DFT results

rhombohedral magnesium germanium nitride (MgGeN$_2$) (space group No. 166), +2% biaxial strain parallel to (0001) by DFT-PBEsol -> lattice parameter a 3.024 Å, lattice parameter c 14.85 Å, ρ$_{calc}$ 5.295 g/cm3, average nearest-neighbour interatomic distance 2.104 Å, shortest N–neighbor distance in the first coordination shell 2.065 Å, maximum distance from N to its first-shell neighbors 2.220 Å [observed: unstrained MgGeN2 (Pna21): density = 4.41 g/cm³ (X-ray density, X-ray powder diffraction)]
rhombohedral CdSb$_2$TiS$_6$ (space group No. 146) by SevenNet-l3i5 (machine-learned potential) (remark: without LO-TO splitting) -> top zone-centre optical mode 308 1/cm
ZrSiC2 (space group P63mc), +1% biaxial strain in the (0001) plane by DFT-HSE06 -> computed VBM–CBM gap 1.56 eV
Y2Sc3In2N7 (space group R3m), +1% biaxial strain in the (0001) plane by DFT-PBEsol -> lattice parameter a 3.330 Å, lattice parameter c 55.26 Å, ρ$_{calc}$ 6.010 g/cm3, average nearest-neighbour interatomic distance 2.306 Å, shortest In–neighbor distance in the first coordination shell 2.336 Å, maximum distance from In to its first-shell neighbors 2.353 Å
monoclinic nickel diphosphide by PET-OMat-S (machine-learned potential) -> formation enthalpy -0.36 eV atom⁻¹ [observed: formation enthalpy = -40 kcal/mol (298 K)]
CsVOF3 (space group Pbam) by PBE+U -> formation enthalpy -3.00 eV atom⁻¹
monoclinic KBiZr$_2$O$_6$ (space group No. 12), -0.75% biaxial strain parallel to (010) by DFT-r2SCAN -> elastic strain energy 0.984 meV per atom, direction-averaged in-plane stress σ$_{ip}$ (positive for tension) -1.149 GPa
rhombohedral RhCo$_3$Si$_4$ (space group No. 146), +2.4% biaxial strain parallel to (0001) by DFT-PBE -> average volume per atom 11.9 Å³ per atom
tetragonal germanium dioxide (GeO$_2$) (space group No. 136), with the lattice vectors of TiO$_2$ by r²SCAN0 -> computed min. direct gap 3.568 eV [observed: unstrained GeO2 (rutile, P42/mnm): band gap = 4.6 eV (single crystal, spectroscopic ellipsometry)]
monoclinic TiVO$_4$ (space group No. 14), -1.5% biaxial strain parallel to (001), zero out-of-plane strain by DFT (LDA) -> magnetization M 0.17 μB/atom
wurtzite CdSe (space group P63mc) by PBEsol0 -> computed VBM–CBM gap 1.73 eV [observed: band gap = 1.74 eV (hexagonal)]
rhombohedral ScInGa$_2$O$_6$ (space group No. 146), ordered, space group R3, 50% unlike pairs by RPBE (remark: doubtful: it includes the strain energy of another functional's geometry) -> E$_{rel}$ (reference: R3 ordering, 54% unlike pairs) 0.664 meV per atom